Simulation summary

| Crystal | Space group | Case | Functional | Remark | Result | experimental value |
|---|---|---|---|---|---|---|
| rock-salt europium(II) oxide | - | - | AM05 | - | incompressibility 108 GPa | bulk modulus 92 GPa |
| Cd12Ge17B8O58 | P-4 | - | optB88-vdW | - | average volume per atom 11.3 Å³/atom | volume 11.02 Å³/atom (293 K, diffraction) |
| rock-salt rubidium fluoride | Fm-3m | - | AM05 | - | c33 48.0 GPa; c44 11.3 GPa; c66 11.3 GPa | C44 9.3 GPa (NaCl type, single crystal, 298 K) |
| tetradymite-type Sb2Te2Se | - | - | DFT (PBEsol) | - | longitudinal acoustic velocity (v_L) 3.17 km s⁻¹; transverse elastic wave velocity 1.87 km s⁻¹; Debye characteristic temperature 192 K | - |
| Na2ZnGe2S6 | Cc | - | DFT-LDA | - | lattice parameter along the a axis 7.081 Å; lattice parameter b 12.157 Å; unit-cell edge length c 11.233 Å; lattice angle β 99.58 degrees | - |
| cristobalite-like boron phosphate | - | - | DFT (PBE) | of the electrons alone, at long wavelengths | real part of the refractive index 1.61; birefringence 0.00608 | refractive index 1.597 (high-cristobalite type, at 589 nm, mean index), size of the birefringence 0.0052 (at 1014 nm) |
| RbCaF3 (rubidium calcium fluoride) | Pm-3m | - | DFT (PBEsol) | - | average volume per atom 17.5 Å³/atom | volume 17.56 Å³/atom (diffraction) |
| InSb2S4Cl | C2/m | on the r2SCAN+rVV10 structure | B3LYP | - | theoretical E_g 2.59 eV | band gap 1.8 eV (UV-vis diffuse reflectance) |